| Formula | Space group | Case | measured | Theory | Remark | Result |
|---|---|---|---|---|---|---|
| Al12AgNiRh2 | I4/mmm, tetragonal | - | - | PBE | - | density of electronic states g(E) within roughly 0.4 eV on either side of the Fermi level 0.359 states/eV per atom |
| Al8Cu3Co | C2, monoclinic | +1% (001) biaxial strain | - | PBEsol | - | first-shell Al bond distance (max.) 3.197 Å; εzz (z normal to the (001) plane) -1.200 % |
| NaLiNb2O6 | R3 | - | - | PBEsol | - | a-axis length 5.273 Å; lattice constant c 14.82 Å; volumetric mass density 4.352 g/cm³; mean nearest-neighbour distance 1.962 Å |
| cubic SrTiO3 | Pm-3m | on the lattice of BaTiO3 | - | PBE+U | doubtful | mh* (harmonic average over directions) 1.228 m₀ |
| Ni | Fm-3m | - | shear modulus = 80 GPa, Young's modulus = 200 GPa (fcc, 298 K), C11 = 250 GPa (single crystal, 298 K, demagnetised) | PBEsol | - | density of electronic states g(E) within roughly 0.2 eV on either side of the Fermi level 1.607 states/eV per atom; average band velocity magnitude at EF 2.937 10⁵ m/s; spin polarization P close to the Fermi level -78.65 %; shear modulus (VRH average) 107.2 GPa; VRH-averaged elastic modulus E 278.3 GPa; C11 317.2 GPa |
| La2Mn3AuSi4 | P-4m2 | - | - | PBEsol | doubtful: it includes the strain energy of another functional's geometry | heat of formation -0.55 eV/atom |
| SnSi5 | P3m1, trigonal | +1% (0001) biaxial strain | - | GFN1-xTB (tight binding) | without LO-TO splitting | ω_max(Γ) 463 1/cm |
| Ti8CN3 | P2/m, monoclinic | - | - | GFN1-xTB (tight binding) | doubtful: it relaxed to a cell whose proportions differ from the given one's by over 8% | cell volume per atom 12.3 Å³/atom |
| SnPbBa2O6 | P4/mmm, tetragonal | keeping the Sr2PbSnO6 lattice | - | PBE | - | calculated band gap Eg 0.00 eV |
| NiPtMo | Imm2, orthorhombic | - | - | PBE | - | density of electronic states g(E) within roughly 0.2 eV on either side of the Fermi level 0.677 states/eV per atom; average band velocity magnitude at EF 4.210 10⁵ m/s |
| HgInO | Cmme, orthorhombic | - | - | PBE | - | density of electronic states g(E) within roughly 0.4 eV on either side of the Fermi level 0.349 states/eV per atom |
| KO3Br | R3m, rhombohedral | uniaxial strain ∥ [1-100]: +1.6% | - | PBE | - | strain-induced change in total energy 0.295 meV/atom; axial stress under uniaxial loading (tensile positive) 0.428 GPa |
| AgAuPd2 | C2/m, monoclinic | - | - | EAM (force field) | - | bulk modulus K 163 GPa |
| NbN | P6_3mc, hexagonal | - | - | MS2 | - | density of electronic states g(E) within roughly 0.2 eV on either side of the Fermi level 0.272 states/eV per atom; average band velocity magnitude at EF 3.210 10⁵ m/s |
| body-centered cubic K | - | - | volume = 75.62 Å³/atom (diffraction) | PW91 | - | cell volume per atom 73.5 Å³/atom |
| CrTaN2 | P3m1, trigonal | ISPIN = 1 | - | LDA | - | density of electronic states g(E) within roughly 0.4 eV on either side of the Fermi level 0.640 states/eV per atom |
| TaRu3 | Pm-3m | +1.5% uniaxial strain along [110], other dimensions held | - | PBEsol | - | density of electronic states g(E) within roughly 0.2 eV on either side of the Fermi level 1.123 states/eV per atom; average band velocity magnitude at EF 4.774 10⁵ m/s; strain-induced change in total energy 4.948 meV/atom; axial stress under uniaxial loading (tensile positive) 7.449 GPa |
| Sc3P2 | P4/m | - | - | PBE | - | calculated band gap Eg 0.00 eV |
| Ge2SiN4 | Pm, monoclinic | - | - | PET-OMat-S (machine-learned potential) | - | cell volume per atom 12.0 Å³/atom |
| Y2RhZn | P4/mmm | -1.5% biaxial strain in the (001) plane | - | PBEsol | doubtful | average band velocity magnitude at EF 3.741 10⁵ m/s |
| CdK4AsP | R3m, rhombohedral | - | - | r²SCAN+D3(BJ) | - | calculated band gap Eg 1.11 eV |
| InSc2Y2N5 | Cm, monoclinic | - | - | PET-OMat-S (machine-learned potential) | - | shear modulus (VRH average) 105.8 GPa; VRH-averaged elastic modulus E 261.2 GPa; Poisson's ratio (Hill) 0.234; longitudinal acoustic velocity (polycrystalline average) 7.306 km/s; transverse elastic wave velocity in the polycrystal 4.308 km/s; θD from elastic constants 601.7 K |
| HgCdPBr | Pmm2, orthorhombic | - | - | SevenNet-l3i5 (machine-learned potential) | doubtful: it relaxed to a cell whose proportions differ from the given one's by over 8% | cell volume per atom 31.5 Å³/atom |
| ZrCdO3 | R3c, rhombohedral | uniaxial strain ∥ [1-100]: +1.5% | - | PBE | - | average electron effective mass 0.42 m₀ |